DFT results

Calculations on Cd2Au9 (space group No. 2) (pH: 7) with a Pourbaix diagram (r2SCAN, with tabulated energies of ions and oxides) yield a ΔG_pbx (pH 7, 1.23 V) of 0.40 eV/atom, a dissolved plus gaseous atom fraction on an O- and H-free basis (pH = 7, E = 1.23 V) of 18 % and a Pilling–Bedworth ratio for the O-containing solids formed at pH 7 and 1.23 V of 0.0.
With a Pourbaix diagram (r2SCAN, with tabulated energies of ions and oxides), we obtain for PtCaGe (space group No. 62) (pH: 7) a ΔG_pbx (pH 7, 1.23 V) of 3.72 eV/atom, a dissolved plus gaseous atom fraction on an O- and H-free basis (pH = 7, E = 1.23 V) of 67 % and a Pilling–Bedworth ratio for the O-containing solids formed at pH 7 and 1.23 V of 0.5.
Calculations on PbNbS2 (space group P63/mmc) (pH: 7) with a Pourbaix diagram (r2SCAN, with tabulated energies of ions and oxides) yield a ΔG_pbx (pH 7, 1.23 V) of 5.25 eV/atom, a dissolved plus gaseous atom fraction on an O- and H-free basis (pH = 7, E = 1.23 V) of 50 % and a Pilling–Bedworth ratio for the O-containing solids formed at pH 7 and 1.23 V of 1.0.
Calculations on CaAu (space group Pnma) (pH: 7) with a Pourbaix diagram (r2SCAN, with tabulated energies of ions and oxides) yield a ΔG_pbx (pH 7, 1.23 V) of 3.01 eV/atom, a dissolved plus gaseous atom fraction on an O- and H-free basis (pH = 7, E = 1.23 V) of 50 % and a Pilling–Bedworth ratio for the O-containing solids formed at pH 7 and 1.23 V of 0.0.
With a Pourbaix diagram (r2SCAN, with tabulated energies of ions and oxides), we obtain for Sn3Pt2NiMg3 (space group No. 119) (pH: 7) a ΔG_pbx (pH 7, 1.23 V) of 3.92 eV/atom, a dissolved plus gaseous atom fraction on an O- and H-free basis (pH = 7, E = 1.23 V) of 44 % and a Pilling–Bedworth ratio for the O-containing solids formed at pH 7 and 1.23 V of 1.0.
With a Pourbaix diagram (r2SCAN, with tabulated energies of ions and oxides), we obtain for AuLiSb (space group No. 216) (pH: 7) a ΔG_pbx (pH 7, 1.23 V) of 2.46 eV/atom, a dissolved plus gaseous atom fraction on an O- and H-free basis (pH = 7, E = 1.23 V) of 67 % and a Pilling–Bedworth ratio for the O-containing solids formed at pH 7 and 1.23 V of 0.0.
With a Pourbaix diagram (r2SCAN, with tabulated energies of ions and oxides), we obtain for Nb5Te4 (space group No. 87) (pH: 7) a ΔG_pbx (pH 7, 1.23 V) of 6.42 eV/atom, a dissolved plus gaseous atom fraction on an O- and H-free basis (pH = 7, E = 1.23 V) of 44 % and a Pilling–Bedworth ratio for the O-containing solids formed at pH 7 and 1.23 V of 1.1.
Calculations on LiMg2Au (space group Fm-3m) (pH: 7) with a Pourbaix diagram (r2SCAN, with tabulated energies of ions and oxides) yield a ΔG_pbx (pH 7, 1.23 V) of 3.91 eV/atom, a dissolved plus gaseous atom fraction on an O- and H-free basis (pH = 7, E = 1.23 V) of 75 % and a Pilling–Bedworth ratio for the O-containing solids formed at pH 7 and 1.23 V of 0.0.
With a Pourbaix diagram (r2SCAN, with tabulated energies of ions and oxides), we obtain for HfRb2F6 (space group No. 164) (pH: 7) a ΔG_pbx (pH 7, 1.23 V) of 0.26 eV/atom, a dissolved plus gaseous atom fraction on an O- and H-free basis (pH = 7, E = 1.23 V) of 89 % and a Pilling–Bedworth ratio for the O-containing solids formed at pH 7 and 1.23 V of 0.2.
Calculations on Mg5InGa (space group P4/mmm) (pH: 7) with a Pourbaix diagram (r2SCAN, with tabulated energies of ions and oxides) yield a ΔG_pbx (pH 7, 1.23 V) of 6.02 eV/atom, a dissolved plus gaseous atom fraction on an O- and H-free basis (pH = 7, E = 1.23 V) of 71 % and a Pilling–Bedworth ratio for the O-containing solids formed at pH 7 and 1.23 V of 0.6.
Calculations on antiperovskite InSc3N (space group No. 221) (pH: 7) with a Pourbaix diagram (r2SCAN, with tabulated energies of ions and oxides) yield a ΔG_pbx (pH 7, 1.23 V) of 5.49 eV/atom, a dissolved plus gaseous atom fraction on an O- and H-free basis (pH = 7, E = 1.23 V) of 20 % and a Pilling–Bedworth ratio for the O-containing solids formed at pH 7 and 1.23 V of 1.7.
Calculations on GaPtGe (space group No. 216) (pH: 7) with a Pourbaix diagram (r2SCAN, with tabulated energies of ions and oxides) yield a ΔG_pbx (pH 7, 1.23 V) of 3.37 eV/atom, a dissolved plus gaseous atom fraction on an O- and H-free basis (pH = 7, E = 1.23 V) of 33 % and a Pilling–Bedworth ratio for the O-containing solids formed at pH 7 and 1.23 V of 1.1.